First-principles data

crystal & space group & theory & calculated band gap [eV] & observed \\
\hline
β-SnS & Cmcm & hybrid DFT (HSE06) & 0.6 & SnS (orthorhombic (GeS-type, Pnma)): band gap 1.16 eV (single crystal, 20 K, x-polarised optical absorption) \\
KBeAlF$_{6}$ & F$\bar{4}$3m, no. 216 & DFT-PBE & 7.4 & - \\
Cu$_{3}$Mo$_{4}$O$_{12}$ & Im$\bar{3}$, no. 204 & DFT-PBEsol & 0.0 & - \\
LiMo2S4F & R3m & hybrid DFT (HSE06) & 1.5 & - \\
SbSI & Pnma, no. 62 & HSE06 with spin-orbit coupling & 2.1 & band gap 1.89 eV (paraelectric orthorhombic Pnma, single crystal, 300 K, optical absorption spectroscopy) \\
Tl3AsSe3 & R3m & hybrid DFT (HSE06) & 1.3 & band gap 1.3 eV \\
FeMoBr$_{6}$ & P$\bar{3}$1m, no. 162 & r2SCAN+U & 1.7 & - \\
beta-BaHf(PO$_{4}$)$_{2}$ & - & hybrid DFT (HSE06) & 6.3 & - \\
Ca$_{2}$AuIn & Cmcm, no. 63 & DFT (r2SCAN) & 0.0 & - \\
LiLa2SbO6 & P21/c & hybrid DFT (HSE06) & 6.0 & - \\
HgK$_{2}$SnTe$_{4}$ & I$\bar{4}$2m, tetragonal & DD-r2SCANH with spin-orbit coupling & 1.1 & - \\
CsPt$_{2}$Ga & I$\bar{4}$2d, no. 122 & DFT-PBE & 0.0 & - \\